Crystal  Space group  Method  Remark  Result  measured
manganese chromium sulfide (MnCr$_{2}$S$_{4}$)  C2/m  r2SCAN  -  maximum on-site magnetic moment 4.23 Bohr magnetons; μ_0M_s 0.00 T; min(E$_{non}$-FM) − E$_{FM}$ -2 meV per magnetic atom  MnCr2S4 (Fd-3m): ordered moment = 4.7 μB (for Mn, at 4.2 K, by neutron diffraction); MnCr2S4 (spinel, Fd-3m): saturation moment per atom = 0.181 μB (4.2 K, at 10 kOe)
CsCuMnF6  C2/c  r2SCAN  the magnetic order is undecided  maximum on-site magnetic moment 3.19 Bohr magnetons; μ_0M_s 0.00 T; min(E$_{non}$-FM) − E$_{FM}$ -42 meV per magnetic atom  -
Mn3SiO5  C2/m  r2SCAN+U  -  maximum on-site magnetic moment 4.20 Bohr magnetons; μ_0M_s 0.00 T; min(E$_{non}$-FM) − E$_{FM}$ -59.8 meV per magnetic atom  -
praseodymium iron boride (PrFe$_{2}$B$_{6}$)  Pmma  PBE  4f moments left out  maximum on-site magnetic moment 1.18 Bohr magnetons; μ_0M_s 0.00 T; modulus of the electron spin polarization P(E$_{F}$) 0.0 %; min(E$_{non}$-FM) − E$_{FM}$ -27 meV per magnetic atom  -
potassium strontium manganese oxide (KSrMn$_{2}$O$_{5}$)  Pmc2$_{1}$  r2SCAN  -  maximum on-site magnetic moment 3.07 Bohr magnetons; μ_0M_s 0.10 T; min(E$_{non}$-FM) − E$_{FM}$ -12 meV per magnetic atom  -
intermetallic Yb$_{4}$Mg$_{3}$Al  Im$\bar{3}$m  r2SCAN  -  maximum on-site magnetic moment 0.12 Bohr magnetons; μ_0M_s 0.03 T; modulus of the electron spin polarization P(E$_{F}$) 51 %; min(E$_{non}$-FM) − E$_{FM}$ 0.0 meV per magnetic atom  -
ε-Fe$_{3}$N  -  r2SCAN  -  maximum on-site magnetic moment 2.39 Bohr magnetons; μ_0M_s 2.08 T; modulus of the electron spin polarization P(E$_{F}$) 12 %; min(E$_{non}$-FM) − E$_{FM}$ 52.9 meV per magnetic atom  ordered moment = 2 μB (powder, for Fe, SQUID magnetometry), saturation magnetisation = 1.407 T (ε, 298 K)
potassium lithium manganese arsenide (KLiMn$_{2}$As$_{2}$)  P4/nmm  r2SCAN  -  maximum on-site magnetic moment 4.06 Bohr magnetons; μ_0M_s 0.00 T; min(E$_{non}$-FM) − E$_{FM}$ -395 meV per magnetic atom  -
FeKNaO$_{5}$P  Pbcn  r2SCAN  -  maximum on-site magnetic moment 3.66 Bohr magnetons; μ_0M_s 0.00 T; min(E$_{non}$-FM) − E$_{FM}$ -220 meV per magnetic atom  -
H$_{2}$Mn$_{5}$O$_{10}$  Cm  PBE+U  -  maximum on-site magnetic moment 3.43 Bohr magnetons; μ_0M_s 1.24 T; min(E$_{non}$-FM) − E$_{FM}$ 10 meV per magnetic atom  -
iron gallium oxide (Fe$_{3}$GaO$_{6}$)  Ima2  r2SCAN+U  -  maximum on-site magnetic moment 3.96 Bohr magnetons; μ_0M_s 1.07 T; min(E$_{non}$-FM) − E$_{FM}$ -113 meV per magnetic atom  -
nickel manganese thorium oxide (Ni$_{3}$Mn$_{4}$ThO$_{12}$)  Im$\bar{3}$  r2SCAN  -  maximum on-site magnetic moment 2.97 Bohr magnetons; μ_0M_s 0.47 T; modulus of the electron spin polarization P(E$_{F}$) 100 %; min(E$_{non}$-FM) − E$_{FM}$ -46 meV per magnetic atom  -
HI$_{2}$W  Cmcm  r2SCAN+U+rVV10  -  maximum on-site magnetic moment 1.03 Bohr magnetons; μ_0M_s 0.00 T; min(E$_{non}$-FM) − E$_{FM}$ -517 meV per magnetic atom  -
K2Mo2Br5Cl3  C2  r2SCAN  -  maximum on-site magnetic moment 1.80 Bohr magnetons; μ_0M_s 0.00 T; min(E$_{non}$-FM) − E$_{FM}$ -483 meV per magnetic atom  -
magnesium manganese rhodium telluride (MgMn$_{3}$Rh$_{4}$Te$_{4}$)  P$\bar{4}$m2  r2SCAN  -  maximum on-site magnetic moment 4.04 Bohr magnetons; μ_0M_s 0.00 T; modulus of the electron spin polarization P(E$_{F}$) 0.0 %; min(E$_{non}$-FM) − E$_{FM}$ -6 meV per magnetic atom  -
BrFOV  P4mm  r2SCAN+U  -  maximum on-site magnetic moment 0.75 Bohr magnetons; μ_0M_s 0.00 T; min(E$_{non}$-FM) − E$_{FM}$ -11 meV per magnetic atom  -